{"formula": "Pt2PdFe4Mn", "sg": "Pmmm", "xc": "OFR2", "total magnetic moment per atom [μB per atom]": 2.03}
{"formula": "Al6Se5S", "sg": "P3m1", "case": "(0001)-plane biaxial strain: -1.5%", "xc": "HSE06+D3", "strain component in the direction normal to (0001) [%]": 0.753}
{"formula": "TiCoY2O6", "sg": "R-3", "xc": "WC", "average DOS within approximately ±0.2 eV of the Fermi level [states/eV per atom]": 0.594, "spin polarisation near the Fermi level [%]": -99.44, "largest atomic spin magnetic moment [μ_B]": 2.463}
{"formula": "Zn2Cu2Sr3As4", "sg": "P-3m1", "case": "(0001)-plane biaxial strain: +1.2%", "xc": "DFT (r2SCAN)", "strain component in the direction normal to (0001) [%]": -0.701}
{"formula": "chalcopyrite copper indium diselenide", "case": "under +1.8% shear between [001] and [100]", "xc": "DFT (PBEsol)", "strain energy per atom [meV atom⁻¹]": 0.760, "τ [GPa]": 0.567}
{"formula": "SnPb2SiAs4", "sg": "I-42m", "xc": "DFT (r2SCAN)", "atomic volume [Å³/atom]": 30.1}
{"formula": "CB4Cl6O", "sg": "R3m", "case": "+4.5% shear strain between [0001] and [11-20]", "xc": "rev-vdW-DF2", "remark": "doubtful: the result may have an error that comes from the set-up or the analysis", "hole effective mass (harmonic mean over directions) [m0]": 5.829}
{"formula": "Al3GaInY2P7", "sg": "Cm", "xc": "DFT (r2SCAN)", "ΔEf [eV per atom]": -0.73}
{"formula": "barium aluminate", "sg": "P6_322", "case": "(0001)-plane biaxial strain: -1.2%", "xc": "optPBE-vdW", "strain energy per atom [meV atom⁻¹]": 2.797, "average in-plane stress (σxx + σyy)/2 (tensile > 0) [GPa]": -2.247}
{"formula": "Pb7SSe4Te2", "sg": "R-3m", "xc": "DFT (PBEsol)", "computed Eg (direct) [eV]": 0.329}
{"formula": "CuYTe2", "sg": "C2/m", "xc": "HSE12s", "atomic volume [Å³/atom]": 28.5}
{"formula": "AlB6Sb7", "sg": "R3", "xc": "PET-OMat-S (machine-learned potential)", "elastic constant C44 [GPa]": 61.75, "Poisson's ratio (Voigt–Reuss–Hill average)": 0.196, "Vickers hardness predicted by an empirical model [GPa]": 9.981, "longitudinal sound speed in the polycrystalline material [km s⁻¹]": 5.565, "transverse sound velocity vt of the polycrystalline aggregate [km s⁻¹]": 3.424, "θD from the mean sound velocity [K]": 415.4}
{"formula": "W2MoCrN4", "sg": "P-6m2", "xc": "PBEsol+DMFT", "computed band gap [eV]": 0.00}
{"formula": "AuK4I2Cl", "sg": "P2/m", "xc": "hybrid DFT (HSE06)", "computed band gap [eV]": 3.78}
{"formula": "Ni2Ge2TeSe", "sg": "P2_1", "xc": "PET-OMat-S (machine-learned potential)", "ΔEf [eV per atom]": -0.20}
{"formula": "CuLaGe", "sg": "P6_3/mmc", "xc": "r2SCAN-L", "average DOS within approximately ±0.2 eV of the Fermi level [states/eV per atom]": 0.291}
{"formula": "A15 V3Ge", "case": "under uniaxial strain of +1.5% in the [110] direction", "experiment": "unstrained V3Ge (Pm-3n): volume = 13.69 Å³/atom (diffraction)", "xc": "vdW-DF3-opt1", "atomic volume [Å³/atom]": 13.1}
{"formula": "Cu3Co", "sg": "Cmmm", "case": "same cell size and shape as CoPt3", "xc": "DFT (r2SCAN)", "total magnetic moment per atom [μB per atom]": 0.50}
{"formula": "Pd3Mg7", "sg": "Im-3m", "xc": "AM05", "remark": "doubtful: it includes the strain energy of another functional's geometry", "ΔEf [eV per atom]": -0.34}
{"formula": "rocksaline MoMgN2", "case": "(0001)-plane biaxial strain: -1.5%", "xc": "optB88-vdW", "computed Eg (direct) [eV]": 1.832}
{"formula": "L21 AlCo2Zr", "case": "same cell size and shape as ZrCo2Ga", "experiment": "unstrained AlCo2Zr (L2_1, Fm-3m): saturation moment per atom = 0.15 μB", "xc": "DFT (PBEsol)", "total magnetic moment per atom [μB per atom]": 0.24}
{"formula": "potassium hexafluoroosmate(V)", "sg": "R-3", "xc": "DFT (PBEsol)", "largest atomic spin magnetic moment [μ_B]": 2.074, "median of the optical transition energies [eV]": 9.514}
{"formula": "NbSi6C3Ge4", "sg": "R3m", "xc": "GFN1-xTB (tight binding)", "atomic volume [Å³/atom]": 17.5}
{"formula": "Sc4SrBaO8", "sg": "F-43m", "xc": "DFT (PBEsol)", "ΔEf [eV per atom]": -3.35}
{"formula": "MnCrW2", "sg": "Fm-3m", "case": "same cell size and shape as V2CrMn", "xc": "DFT (PBEsol)", "average DOS within approximately ±0.2 eV of the Fermi level [states/eV per atom]": 0.740, "average electron speed at the Fermi level [10⁵ m/s]": 3.850, "Voigt–Reuss–Hill shear modulus [GPa]": 178.4, "polycrystalline Young's modulus (Hill) [GPa]": 478.8, "elastic constant C11 [GPa]": 750.4, "elastic constant C12 [GPa]": 381.2}
{"formula": "HfLa2MgO6", "sg": "R-3", "xc": "TPSS", "atomic volume [Å³/atom]": 13.1}
{"formula": "TaZr2Se4Te2", "sg": "P3m1", "xc": "r2SCAN+D3(BJ)", "atomic volume [Å³/atom]": 26.9}
{"formula": "Ba2MnWO6", "sg": "C2/m", "case": "on the lattice of Sr2MnWO6", "experiment": "Ba2MnWO6 (Fm-3m): ordered moment = 4.5 μB (for Mn, give or take 0.1, at 2 K, by neutron diffraction, on a powder)", "xc": "DFT (PBEsol)", "average DOS within approximately ±0.4 eV of the Fermi level [states/eV per atom]": 0.267, "spin polarisation near the Fermi level [%]": 15.92, "largest atomic spin magnetic moment [μ_B]": 3.620}
{"formula": "Cd5Se4Te", "sg": "R3m", "case": "(11-20)-plane biaxial strain: -0.5%", "xc": "hybrid DFT (HSE06)", "a-axis lattice constant [angstrom]": 4.392, "cell length c [angstrom]": 53.71, "calculated density [g/cm³]": 5.557, "nearest-neighbor distance averaged over all atoms [angstrom]": 2.669, "shortest Se–neighbor distance in the first coordination shell [angstrom]": 2.647, "maximum first-shell bond length around selenium [angstrom]": 2.678}
{"formula": "SrCu2BiF8", "sg": "P-1", "xc": "DFT (r2SCAN)", "total magnetic moment per atom [μB per atom]": 0.08}
{"formula": "SiCP2", "sg": "P2_1", "xc": "DFT (r2SCAN)", "remark": "doubtful", "ΔE vs. Pmn21 order [meV atom⁻¹]": 76.08}
{"formula": "fcc Ar", "sg": "Fm-3m", "experiment": "band gap = 14.16 eV (solid)", "xc": "vdW-DF-cx", "computed band gap [eV]": 8.71}